formula & symmetry & case & experiment & functional & remark & result \\
\hline
Ti$_2$CoCuAl$_4$ & R$\bar{3}$m, no. 166 & +0.5% (11$\bar{2}$0) biaxial strain & - & EAM (force field) & - & cell volume per atom 16.1 Å³ per atom \\
CoNi$_4$ & I4/m, no. 87 & +4.5% shear, axes [110] and [001] & - & PBEsol+DMFT & - & theoretical energy gap 0.00 eV \\
CuAu-ordered In$_{0.5}$Ga$_{0.5}$Sb & - & - & - & DFT (LDA) & - & K$_0$ 50 GPa \\
Li$_6$PO$_5$F & F$\bar{4}$3m, no. 216 & - & - & DFT-r2SCAN & - & theoretical energy gap 6.21 eV \\
ordered ZnTe$_{0.4}$S$_{0.2}$Se$_{0.4}$ & P1, no. 1 & P1 ordering, 50% unlike pairs & - & DFT-HSE06 & - & cell volume per atom 24.6 Å³ per atom \\
Cu$_2$HgSnSe$_4$ & I$\bar{4}$, no. 82 & - & Cu2HgSnSe4 (I-42m): volume = 24.25 Å³/atom (diffraction) & DFT-PBEsol & - & cell volume per atom 24.3 Å³ per atom \\
Zr$_3$TaGa$_2$C$_2$ & P$\bar{3}$m1, no. 164 & - & - & PET-OMat-S (machine-learned potential) & - & E$_{form}$ -0.72 eV/atom \\
ZrAgSn & P$\bar{6}$2m, no. 189 & - & - & DFT-HSE06 & - & E$_{form}$ -0.23 eV/atom \\
CaPt$_5$ & P6/mmm, no. 191 & - & - & PET-OMat-S (machine-learned potential) & - & cell volume per atom 18.6 Å³ per atom \\
GaAl$_6$NAs$_6$ & Cm, no. 8 & lattice parameters set to GaAl$_6$NP$_6$ values & - & DFT-r2SCAN & - & mean nearest-neighbour distance 2.233 Å; average of the 4 shortest interatomic distances from the As site 2.366 Å \\
Cd$_4$HgZnSe$_6$ & P3m1, no. 156 & - & - & DFT-PBEsol & without LO-TO splitting & highest Γ-point phonon frequency 221 cm⁻¹ \\
KCdFBrCl & Cm, no. 8 & - & - & DFT-r2SCAN & - & mass density 3.643 g/cc; mean nearest-neighbour distance 2.459 Å; cell length a 14.75 Å; unit-cell parameter b 8.108 Å; c 9.849 Å; angle β between the conventional lattice vectors a and c 117.8 degrees \\